Calculated properties

With the learned potential PET-MAD, at its own relaxed structure and not DFT's, we obtain for KPdS2 [Cmcm] a V0 (MLIP-relaxed structure) of 24.33 Å3/atom, a formation energy ΔEf with structures relaxed and evaluated by a machine-learned interatomic potential of -0.712 eV atom⁻¹ and a ML-potential decomposition energy (negative if stable, all structures relaxed with the same potential) of 125 meV per atom. With the learned potential PET-OMATPES, at its own relaxed structure and not DFT's, we obtain for La1 Ni3 O6 [C2/m] a V0 (MLIP-relaxed structure) of 12.27 Å3/atom, a formation energy ΔEf with structures relaxed and evaluated by a machine-learned interatomic potential of -1.698 eV atom⁻¹ and a ML-potential decomposition energy (negative if stable, all structures relaxed with the same potential) of 73 meV per atom. With the learned potential PET-OMATPES, at its own relaxed structure and not DFT's, we obtain for GdThTaO6 [Pc] a V0 (MLIP-relaxed structure) of 13.50 Å3/atom, a formation energy ΔEf with structures relaxed and evaluated by a machine-learned interatomic potential of -3.700 eV atom⁻¹ and a ML-potential decomposition energy (negative if stable, all structures relaxed with the same potential) of 34 meV per atom. With the learned potential PET-OMATPES, at its own relaxed structure and not DFT's, we obtain for Cs7 F11 Fe2 [Cmmm] a V0 (MLIP-relaxed structure) of 21.95 Å3/atom, a formation energy ΔEf with structures relaxed and evaluated by a machine-learned interatomic potential of -2.734 eV atom⁻¹ and a ML-potential decomposition energy (negative if stable, all structures relaxed with the same potential) of 62 meV per atom. With the learned potential PET-OMat, at its own relaxed structure and not DFT's, we obtain for Bi5 K4 Li2 Pr4 [P-3m1] a V0 (MLIP-relaxed structure) of 41.20 Å3/atom, a formation energy ΔEf with structures relaxed and evaluated by a machine-learned interatomic potential of -0.626 eV atom⁻¹ and a ML-potential decomposition energy (negative if stable, all structures relaxed with the same potential) of 6 meV per atom. With the learned potential PET-OMATPES, at its own relaxed structure and not DFT's, we obtain for Be2 Cr2 F13 Li3 [P312] a V0 (MLIP-relaxed structure) of 11.66 Å3/atom, a formation energy ΔEf with structures relaxed and evaluated by a machine-learned interatomic potential of -3.220 eV atom⁻¹ and a ML-potential decomposition energy (negative if stable, all structures relaxed with the same potential) of 64 meV per atom. Calculations on Ba3 Fe3 O12 Sr2 [R3] with the learned potential PET-OMATPES, at its own relaxed structure and not DFT's yield a V0 (MLIP-relaxed structure) of 14.12 Å3/atom, a formation energy ΔEf with structures relaxed and evaluated by a machine-learned interatomic potential of -2.343 eV atom⁻¹ and a ML-potential decomposition energy (negative if stable, all structures relaxed with the same potential) of -12 meV per atom. Calculations on Ca2MnSb2 [P42/mcm] with the learned potential PET-OMATPES, at its own relaxed structure and not DFT's yield a V0 (MLIP-relaxed structure) of 29.22 Å3/atom, a formation energy ΔEf with structures relaxed and evaluated by a machine-learned interatomic potential of -0.927 eV atom⁻¹ and a ML-potential decomposition energy (negative if stable, all structures relaxed with the same potential) of -10 meV per atom. With the learned potential PET-MAD, at its own relaxed structure and not DFT's, we obtain for F13 Rb1 Sb4 [P1] a V0 (MLIP-relaxed structure) of 17.78 Å3/atom, a formation energy ΔEf with structures relaxed and evaluated by a machine-learned interatomic potential of -2.537 eV atom⁻¹ and a ML-potential decomposition energy (negative if stable, all structures relaxed with the same potential) of 45 meV per atom. Experimentally, F13 Rb1 Sb4 (I4/m) has a volume of 16.92 Å³/atom (diffraction). With the learned potential PET-OMATPES, at its own relaxed structure and not DFT's, we obtain for Ca1 Co1 O2 [Pna2₁] a V0 (MLIP-relaxed structure) of 13.84 Å3/atom, a formation energy ΔEf with structures relaxed and evaluated by a machine-learned interatomic potential of -2.047 eV atom⁻¹ and a ML-potential decomposition energy (negative if stable, all structures relaxed with the same potential) of 136 meV per atom. With the learned potential PET-OMATPES, at its own relaxed structure and not DFT's, we obtain for Cu1 O3 V1 [P-1] a V0 (MLIP-relaxed structure) of 12.25 Å3/atom, a formation energy ΔEf with structures relaxed and evaluated by a machine-learned interatomic potential of -1.811 eV atom⁻¹ and a ML-potential decomposition energy (negative if stable, all structures relaxed with the same potential) of 80 meV per atom. With the learned potential PET-MAD, at its own relaxed structure and not DFT's, we obtain for Si1 Sn2 Y3 [Cmcm] a V0 (MLIP-relaxed structure) of 25.74 Å3/atom, a formation energy ΔEf with structures relaxed and evaluated by a machine-learned interatomic potential of -0.837 eV atom⁻¹ and a ML-potential decomposition energy (negative if stable, all structures relaxed with the same potential) of 45 meV per atom. Calculations on Bi2 Gd1 K1 Na2 [P-3m1] with the learned potential PET-OMATPES, at its own relaxed structure and not DFT's yield a V0 (MLIP-relaxed structure) of 32.41 Å3/atom, a formation energy ΔEf with structures relaxed and evaluated by a machine-learned interatomic potential of -0.640 eV atom⁻¹ and a ML-potential decomposition energy (negative if stable, all structures relaxed with the same potential) of 84 meV per atom. With the learned potential PET-OMATPES, at its own relaxed structure and not DFT's, we obtain for In2 Lu11 Ni6 [Cm] a V0 (MLIP-relaxed structure) of 21.57 Å3/atom, a formation energy ΔEf with structures relaxed and evaluated by a machine-learned interatomic potential of -0.412 eV atom⁻¹ and a ML-potential decomposition energy (negative if stable, all structures relaxed with the same potential) of 52 meV per atom. Calculations on As4 Fe4 Ge1 K1 [Amm2] with the learned potential PET-OMATPES, at its own relaxed structure and not DFT's yield a V0 (MLIP-relaxed structure) of 20.62 Å3/atom, a formation energy ΔEf with structures relaxed and evaluated by a machine-learned interatomic potential of -0.064 eV atom⁻¹ and a ML-potential decomposition energy (negative if stable, all structures relaxed with the same potential) of 146 meV per atom. Calculations on Cr1 P1 Si1 V1 [P2₁/m] with the learned potential PET-OMATPES, at its own relaxed structure and not DFT's yield a V0 (MLIP-relaxed structure) of 13.12 Å3/atom, a formation energy ΔEf with structures relaxed and evaluated by a machine-learned interatomic potential of -0.469 eV atom⁻¹ and a ML-potential decomposition energy (negative if stable, all structures relaxed with the same potential) of 156 meV per atom.